Simulation summary

WC run on niobium dioxide (NbO2) (C2/m), (100) in-plane biaxial strain of +1.2% finished: V/N = 13 A^3/atom; vs experiment: unstrained NbO2 (I41/a): volume 11.69 Å³/atom (diffraction)
PW91 run on Cd2Zn6S7Se (P3m1) finished: me* = 0.16 mₑ
HSE06 run on ScInN2 (P4/mmm), -1% strain applied along the [100] axis finished: calculated Eg = 1.7 eV
PBE run on Ga4P3N (Cm) finished: lattice constant a = 13.82 Å, lattice parameter b = 3.734 Å, length of lattice vector c = 6.442 Å, crystal density = 4.351 g/cc, average nearest-neighbor distance = 2.189 Å, cell angle beta (conventional cell) = 117.7 °
PET-MAD-S 1.6 (machine-learned potential) run on NaLaZr2O6 (Imm2), +1% uniaxial strain along [010] finished: strain-induced change in total energy = 0.980 meV atom⁻¹, uniaxial tensile stress (negative in compression) = 2.308 GPa
PET-OMat-S (machine-learned potential) run on YLuAl2O6 (I-42m), 5 GPa finished: V/N = 10 A^3/atom
PBE run on ZnAl2P2I2 (C2), (001) in-plane biaxial strain of +1% finished: lattice constant a = 8.102 Å, lattice parameter b = 11.71 Å, length of lattice vector c = 5.798 Å, crystal density = 3.577 g/cc, average nearest-neighbor distance = 2.441 Å, shortest P–X distance (X in the first shell) = 2.312 Å
RPBE run on Ni2GeSi (P21) finished: mean density of states in a window of roughly ±0.2 eV centred on EF = 0.360 states/eV per atom
MACE-MPA-0 (machine-learned potential) run on SnSiO4 (Pnc2) finished: lowest zone-centre optic mode frequency (negative when imaginary) = 141.7 cm⁻¹
PET-OMat-S (machine-learned potential) run on TaNbAsP (Imm2) finished: V/N = 17 A^3/atom
r2SCAN run on tungsten mononitride (WN) (P63mc) finished: mean density of states in a window of roughly ±0.2 eV centred on EF = 0.653 states/eV per atom, mean magnitude of the group velocity on the Fermi surface = 4.170 10⁵ m/s
vdW-DF-C09 run on WTi3Se3Te5 (P3m1), constrained to the WMo3Se3Te5 lattice finished: mean density of states in a window of roughly ±0.4 eV centred on EF = 0.600 states/eV per atom
PBEsol run on Fe7Pd (Cmmm), +2% uniaxial strain along [100], other dimensions held finished: total magnetic moment per atom = 2.2 μB per atom
LDA run on RhNiCu (I4mm), (001) in-plane biaxial strain of +2% finished: total magnetic moment per atom = 0.3 μB per atom
PBE run on goethite (HFeO2) (Pnma), +1.5% uniaxial strain along [100], other dimensions held finished: total magnetic moment per atom = 0.0 μB per atom
PET-MAD-S 1.6 (machine-learned potential) run on TiTa2NbN4 (R3m) finished: G_VRH = 103.0 GPa, Young's modulus (Voigt–Reuss–Hill average) = 270.3 GPa, C11 = 349.0 GPa, C12 = 150.2 GPa, C13 = 199.9 GPa, C33 = 365.8 GPa